Computed values

Q: What does HSE06@PBE give for trigonal InBPSb (space group P3m1, #156)?
A: The computed energy gap is 0.81 eV.

Q: What does GGA-PBEsol give for wurtzite GaSb (space group P63mc) (remark: doubtful: the gap is so narrow that the bands may be crossed or inverted)?
A: The computed energy gap is 0.02 eV.
As measured, GaSb (P63mc) has a band gap of 0.84 eV (nanostructure, monochromated valence EELS onset).

Q: What does GGA-PBE give for a 2D form of WSe₂?
A: The computed energy gap is 1.68 eV.

Task: estimate the r²SCAN result for tetragonal MgCdGe₂As₄ (space group I-4, #82) ((1+1) SL).
Answer: computed energy gap 0.70 eV

Q: What does PBEsol+D3 give for a sheet of BiSbSeTe2 (two layers, parallel, Te over Sb)?
A: The computed energy gap is 0.48 eV.

Task: estimate the PBE0@PBE result for a sheet of SnBiSbS4 (two layers, parallel, S over S).
Answer: computed energy gap 1.49 eV

Q: What does GGA-PBEsol give for tetragonal ScInN₂ (space group I4₁/amd, #141)?
A: The computed energy gap is 1.53 eV.

Task: estimate the r²SCAN result for monoclinic Ga₂AlBN₂As₂ (space group Pm, #6) ((1+1) SL).
Answer: computed energy gap 0.00 eV